compound & space group & system & measured & method & atomic volume [Å³ per atom] \\
\hline
C6Br6 & P21/c & -0.75% biaxial strain in the (100) plane & - & HSE06+D3 & 22.9 \\
Mn$_3$Si & No. 225 & uniaxially strained by +1% along [111] & unstrained Mn3Si (Fm-3m): volume = 11.67 Å³/atom (diffraction) & LDA & 10.5 \\
Sb$_4$S$_3$Se$_2$Te & No. 156 & uniaxially strained by -1.5% along [1$\bar{1}$00] & - & r²SCAN+D3(BJ) & 26.6 \\
TiMnCo$_4$ & No. 216 & +3% (001) biaxial strain & - & MACE-MPA-0 (machine-learned potential) & 12.7 \\